Simulation summary

1. Ba7CaCd2 in P1: r²SCAN cell volume per atom 51.4 Å3/atom
2. KAgCaSeS in P-1: SOGGA cell volume per atom 29.0 Å3/atom
3. KRhTe2 in R-3m: PBEsol0 cell volume per atom 27.0 Å3/atom
4. LiNbO3-type MgTiO3 in R3c, +1% biaxial strain in the (10-10) plane: LDA cell volume per atom 10.1 Å3/atom; vs experiment: unstrained MgTiO3 (R-3): volume = 10.25 Å³/atom (diffraction)
5. Sr2Ir in Fm-3m: LDA cell volume per atom 29.0 Å3/atom
6. C40 CrSi2 in P6_222: LDA cell volume per atom 11.3 Å3/atom; vs experiment: volume = 12.02 Å³/atom (diffraction)
7. SrBi2O4 in C2/m: LDA cell volume per atom 16.7 Å3/atom
8. Ca3AuN in Pm-3m, -1.2% uniaxial strain along [001]: MS-PBEl cell volume per atom 23.0 Å3/atom; vs experiment: unstrained Ca3AuN (Pm-3m): volume = 22.42 Å³/atom (diffraction)
9. PbSiO4 in P222_1: PBEsol cell volume per atom 18.0 Å3/atom
10. MgZn2S3 in P3m1, +1% (0001) biaxial strain: optPBE-vdW cell volume per atom 21.6 Å3/atom
11. In4GaAsSb4 in R3m, 4.5 GPa: HSE06 cell volume per atom 30.1 Å3/atom
12. TiCr5 in C2/m: r2SCAN-L cell volume per atom 12.0 Å3/atom
13. Cs5H3F2 in C2/m, +2.4% (001) biaxial strain: PET-MAD-S 1.6 (machine-learned potential) cell volume per atom 30.6 Å3/atom
14. Cd6Zn2Se5Te3 in P3m1: PET-OMat-S+D3(BJ) (machine-learned potential) cell volume per atom 29.3 Å3/atom
15. NbAlN2 in I4_1/amd: r²SCAN cell volume per atom 9.7 Å3/atom
16. Sc5Ni3 in P4/mmm: HSE06 cell volume per atom 18.3 Å3/atom
17. B6P2AsSb3 in P3m1: r²SCAN cell volume per atom 15.2 Å3/atom
18. Sr2HFCl2 in P-4m2: PBEsol cell volume per atom 19.0 Å3/atom
19. SbN2Se2 in C2/m: r2SCAN+D3(BJ)+SOC cell volume per atom 25.4 Å3/atom
20. Rb2ZrClI3Br2 in Cm, +3% uniaxial strain along [001]: HISS cell volume per atom 40.4 Å3/atom
21. HfFeGa5 in P4/mmm: HSE12s cell volume per atom 15.8 Å3/atom
22. ZrNi6Si4 in P-6m2: HSE06 cell volume per atom 12.0 Å3/atom
23. K2InBr5 in C2: r²SCAN cell volume per atom 40.3 Å3/atom
24. Y3Rh2Ag in P4/mmm, +0.75% biaxial strain in the (001) plane: r²SCAN cell volume per atom 21.4 Å3/atom